Zr3Cu2Pd2Si2 [Amm2] by SevenNet-l3i5 (machine-learned potential) -> bulk modulus 142 GPa
AuCu₃ [P6̄m2, hexagonal] by DFT-PBEsol -> bulk modulus 163 GPa; vs experiment: AuCu3 (Pm-3m): bulk modulus 152 GPa
N₅Ti₂Zr₃ [C2/m, monoclinic] by SevenNet-0 (machine-learned potential) -> bulk modulus 285 GPa
AlGaSeTe [P3m1, trigonal] by PET-OMat-S+D3(BJ) (machine-learned potential) -> bulk modulus 28 GPa
Ag₃HgLi₁₂ [Pm3̄m, cubic] by SevenNet-l3i5 (machine-learned potential) -> bulk modulus 20 GPa
Hf₂MoPb₂Zr [Immm, orthorhombic] by DFT-PBEsol -> bulk modulus 109 GPa
In3GaSb3P [R3m] by PET-MAD-S 1.6 (machine-learned potential) -> bulk modulus 48 GPa
Co₄Nb₄Pb₃Sn [P4̄3m, cubic] by DFT-PBEsol -> bulk modulus 164 GPa
EuO₆SrTi₂ [Fm3̄m, cubic] by SevenNet-l3i5 (machine-learned potential) -> bulk modulus 172 GPa
Zn4TeSe3 [P-43m] by SevenNet-0 (machine-learned potential) -> bulk modulus 54 GPa
Pd₂Se₃Te [P2₁, monoclinic] by SevenNet-l3i5 (machine-learned potential) -> bulk modulus 21 GPa
Hf₂N₅Zr₃ [C2/m, monoclinic] by MACE-MPA-0 (machine-learned potential) -> bulk modulus 260 GPa
Rh₃Ru [Pm3̄m, cubic] by DFT-PBE -> bulk modulus 274 GPa
As₂GaIn₅P₄ [P1, triclinic] by PET-OMat-S (machine-learned potential) -> bulk modulus 56 GPa
MoRu2IrO8 [Pm] by MACE-MPA-0 (machine-learned potential) -> bulk modulus 227 GPa
In3AlGaAsSb4 [Cm] by PET-MAD-S 1.6 (machine-learned potential) -> bulk modulus 47 GPa
Al₂Ga₃In₃P₈ [C2, monoclinic] by PET-OMat-S (machine-learned potential) -> bulk modulus 71 GPa
C₃GeO₁₆Si₄ [C2, monoclinic] by MACE-MPA-0 (machine-learned potential) -> bulk modulus 40 GPa
C₄Nb₃Ta [Pm3̄m, cubic] by DFT-r2SCAN -> bulk modulus 319 GPa
IrO₄Ti [P2₁/c, monoclinic] by SevenNet-l3i5 (machine-learned potential) -> bulk modulus 233 GPa
AlAs₂In₄P₂Sb [C2, monoclinic] by PET-OMAD-S (machine-learned potential) -> bulk modulus 57 GPa
BiI₆Sb [P312, trigonal] by MACE-MPA-0+D3(BJ) (machine-learned potential) -> bulk modulus 8 GPa
FH₃Na₄ [Pm3̄m, cubic] by PET-MAD-S 1.6 (machine-learned potential) -> bulk modulus 27 GPa
FeMnNi₂ [Pmmm, orthorhombic] by SevenNet-0 (machine-learned potential) (remark: not the ground state) -> bulk modulus 115 GPa